## HfPb4Ge5 (space group I-4)
r2SCAN meta-GGA results
crystallographic density D_x: 7.298 g/cm3
⟨d_NN⟩: 2.694 Å
lattice constant a: 9.955 Å
cell length c: 6.293 Å
mean Hf-site bond distance (CN = 4): 2.642 Å

## YPt2SnP (space group P4/nmm)
DFT (PBEsol) results
crystallographic density D_x: 10.90 g/cm3
⟨d_NN⟩: 2.631 Å
lattice constant a: 4.395 Å
cell length c: 9.916 Å
mean Sn-site bond distance (CN = 5): 2.625 Å

## Bi3GaO6 (space group R3)
DFT (PBE) results
crystallographic density D_x: 8.647 g/cm3
⟨d_NN⟩: 2.135 Å
lattice constant a: 5.907 Å
cell length c: 15.11 Å
mean Bi-site bond distance (CN = 6): 2.420 Å

## LaTaFe4Si4 (space group C2/m)
DFT (PBE) results
crystallographic density D_x: 7.543 g/cm3
⟨d_NN⟩: 2.366 Å
lattice constant a: 10.16 Å
length of lattice vector b: 3.913 Å
cell length c: 7.831 Å
cell angle beta (conventional cell): 112.0 degrees

## CsLiPb2Br6 (space group P4/mmm)
DFT (PBEsol) results
crystallographic density D_x: 4.282 g/cm3
⟨d_NN⟩: 3.148 Å
lattice constant a: 5.849 Å
cell length c: 11.72 Å
mean Li-site bond distance (CN = 12): 4.036 Å

## Sr2TiCrO6 (space group P4/mmm)
DFT (PBEsol) results
crystallographic density D_x: 5.418 g/cm3
⟨d_NN⟩: 2.069 Å
lattice constant a: 3.842 Å
cell length c: 7.706 Å
mean Cr-site bond distance (CN = 6): 1.912 Å

## TlAlCO (space group P6_3mc)
DFT (PBEsol) results
crystallographic density D_x: 8.077 g/cm3
⟨d_NN⟩: 2.000 Å
lattice constant a: 3.375 Å
cell length c: 10.81 Å
mean Tl-site bond distance (CN = 6): 2.437 Å

## Ni (space group I4/mmm)
DFT (PBEsol) results
crystallographic density D_x: 9.306 g/cm3
⟨d_NN⟩: 2.398 Å
lattice constant a: 2.891 Å
cell length c: 2.507 Å
mean Ni-site bond distance (CN = 10): 2.420 Å
experimental value: Ni (phase not stated): density = 8950 kg/m³, or 8.95 g/cm³ (100 K)

## Ge (space group R-3m)
rev-vdW-DF2 results
crystallographic density D_x: 5.123 g/cm3
⟨d_NN⟩: 2.504 Å
lattice constant a: 4.055 Å
cell length c: 19.83 Å
mean Ge-site bond distance (CN = 3): 2.504 Å
experimental value: Ge (diamond, Fd-3m): density = 5.36 g/cm³ (293 K)

## Zn2Bi (space group P6/mmm)
DFT (PBE) results
crystallographic density D_x: 8.543 g/cm3
⟨d_NN⟩: 2.764 Å
lattice constant a: 4.398 Å
cell length c: 3.943 Å
mean Zn-site bond distance (CN = 11): 3.163 Å

## Ta2NbP3 (space group P-62m)
DFT (PBEsol) results
crystallographic density D_x: 9.762 g/cm3
⟨d_NN⟩: 2.520 Å
lattice constant a: 5.696 Å
cell length c: 6.631 Å
mean P-site bond distance (CN = 5): 2.520 Å

## Hf5Si3 (space group P6_3/mcm)
DFT (PBEsol) results
crystallographic density D_x: 11.24 g/cm3
⟨d_NN⟩: 2.696 Å
lattice constant a: 7.823 Å
cell length c: 5.444 Å
average distance from the Hf site to its first coordination shell: 3.055 Å
experimental value: density = 10.837 g/cm³ (X-ray), a = 7.888, c = 5.557 Å (D8_8 hexagonal)

## MgB2SnO6 (space group R-3)
DFT (PBEsol) results
crystallographic density D_x: 4.499 g/cm3
⟨d_NN⟩: 1.524 Å
lattice constant a: 4.729 Å
cell length c: 14.90 Å
mean Sn-site bond distance (CN = 6): 2.077 Å
experimental value: a = 4.707, c = 14.93 Å (diffraction)

## sudburyite (PdSb) (space group P6_3/mmc)
DFT (PBEsol) results
remark: doubtful
crystallographic density D_x: 9.410 g/cm3
experimental value: density = 9.41 g/cm³ (sudburyite, X-ray density)

## PtSi (space group F-43m)
DFT (PBEsol) results
crystallographic density D_x: 9.565 g/cm3
⟨d_NN⟩: 2.326 Å
lattice constant a: 5.371 Å
smallest separation between any platinum atom and another atom: 2.326 Å
experimental value: PtSi (Pnma): density = 12.4 g/cm³ (300 K)

## gamma-Mg2SiO4, uniaxial strain ∥ [110]: -1.6%
DFT (PBEsol) results
crystallographic density D_x: 3.578 g/cm3
⟨d_NN⟩: 1.779 Å
shortest Mg–neighbor distance in the first coordination shell: 2.046 Å
d_max from Mg to its first coordination shell: 2.075 Å
average lateral strain: 0.370 %
experimental value: unstrained Mg2SiO4 (γ spinel, Fd-3m): density = 3.55 g/cm³ (298 K, magnesium end-member)

## ZrPdSi2 (space group Pmn21)
DFT (PBEsol) results
crystallographic density D_x: 6.842 g/cm3
⟨d_NN⟩: 2.561 Å
lattice constant a: 4.000 Å
length of lattice vector b: 5.842 Å
cell length c: 5.272 Å
mean Pd-site bond distance (CN = 7): 2.563 Å

## Ca3BiNbO7 (space group I4mm)
DFT (PBE) results
crystallographic density D_x: 4.267 g/cm3
⟨d_NN⟩: 2.106 Å
lattice constant a: 3.877 Å
cell length c: 27.66 Å
mean Nb-site bond distance (CN = 6): 1.963 Å

## HfGeO4 (space group Pmmm)
DFT (PBE) results
crystallographic density D_x: 7.652 g/cm3
⟨d_NN⟩: 1.983 Å
lattice constant a: 3.082 Å
length of lattice vector b: 6.634 Å
cell length c: 6.689 Å
mean Hf-site bond distance (CN = 6): 2.054 Å

## Zn2SSe (space group R-3m)
DFT (PBEsol) results
crystallographic density D_x: 5.896 g/cm3
⟨d_NN⟩: 2.552 Å
lattice constant a: 3.623 Å
cell length c: 35.93 Å
mean Zn-site bond distance (CN = 6): 2.573 Å

## Pb2Bi (space group P6/mmm)
DFT (PBE) results
crystallographic density D_x: 10.84 g/cm3
⟨d_NN⟩: 3.326 Å
lattice constant a: 5.659 Å
cell length c: 3.442 Å
mean Pb-site bond distance (CN = 11): 3.531 Å

## zincblende GaBi, uniaxial strain ∥ [110]: -0.5%
DFT (PBEsol) results
crystallographic density D_x: 7.326 g/cm3
⟨d_NN⟩: 2.736 Å
shortest Bi–neighbor distance in the first coordination shell: 2.736 Å
d_max from Bi to its first coordination shell: 2.739 Å
average lateral strain: 0.146 %

## ScAgSTe (space group Pmm2)
DFT (PBEsol) results
crystallographic density D_x: 5.843 g/cm3
⟨d_NN⟩: 2.549 Å
lattice constant a: 4.180 Å
length of lattice vector b: 4.758 Å
cell length c: 4.466 Å
mean Ag-site bond distance (CN = 2): 2.505 Å

## MoGeSi (space group P4/mmm)
DFT (PBEsol) results
crystallographic density D_x: 7.738 g/cm3
⟨d_NN⟩: 2.619 Å
lattice constant a: 3.246 Å
cell length c: 8.009 Å
mean Mo-site bond distance (CN = 10): 2.653 Å

## Na3CoO3 (space group I-43m), -1.5% uniaxial strain along [001]
DFT (PBE) results
crystallographic density D_x: 2.651 g/cm3
⟨d_NN⟩: 2.025 Å
shortest Co–neighbor distance in the first coordination shell: 1.783 Å
d_max from Co to its first coordination shell: 1.787 Å
average lateral strain: 0.450 %

## CsLiTa2O6 (space group P4/mmm)
DFT (PBEsol) results
crystallographic density D_x: 7.667 g/cm3
⟨d_NN⟩: 2.169 Å
lattice constant a: 5.686 Å
cell length c: 4.004 Å
mean Cs-site bond distance (CN = 12): 2.871 Å

## A15 Nb3Rh, uniaxial strain ∥ [110]: +1.5%
DFT (PBE) results
crystallographic density D_x: 9.179 g/cm3
⟨d_NN⟩: 2.655 Å
shortest Nb–neighbor distance in the first coordination shell: 2.574 Å
d_max from Nb to its first coordination shell: 3.190 Å
average lateral strain: -0.493 %

## ScInYN3 (space group P-3m1)
DFT (PBE) results
crystallographic density D_x: 6.146 g/cm3
⟨d_NN⟩: 2.346 Å
lattice constant a: 3.347 Å
cell length c: 16.19 Å
mean Y-site bond distance (CN = 6): 2.390 Å

## Ga3PAs2 (space group P3m1)
DFT (PBE) results
crystallographic density D_x: 4.748 g/cm3
⟨d_NN⟩: 2.433 Å
lattice constant a: 4.006 Å
cell length c: 9.815 Å
mean Ga-site bond distance (CN = 4): 2.454 Å

## corundum-type Ga2O3
DFT (PBEsol) results
crystallographic density D_x: 6.394 g/cm3
⟨d_NN⟩: 1.932 Å
lattice constant a: 5.006 Å
cell length c: 13.46 Å
mean O-site bond distance (CN = 4): 2.006 Å
experimental value: density = 6.44 g/cm³ (corundum, calculated from unit cell), a = 4.979, c = 13.429 Å (α (corundum type), 297 K, X-ray diffraction)

## HgGaSn2O6 (space group R3)
DFT (PBEsol) results
crystallographic density D_x: 8.079 g/cm3
⟨d_NN⟩: 2.075 Å
lattice constant a: 5.517 Å
cell length c: 14.12 Å
mean Hg-site bond distance (CN = 3): 2.256 Å

## SnMgO2 (space group P4mm)
rVV10 results
crystallographic density D_x: 4.010 g/cm3
⟨d_NN⟩: 2.071 Å
lattice constant a: 3.900 Å
cell length c: 4.765 Å
mean Mg-site bond distance (CN = 4): 2.013 Å